Simulation summary

Compound	Symmetry	experimental value	Theory	Theoretical least direct gap [eV]
BaCu2Se2	I4/mcm	BaCu2Se2 (Pnma): band gap 1.63 eV (diffuse reflectance)	DFT-HSE06	1.24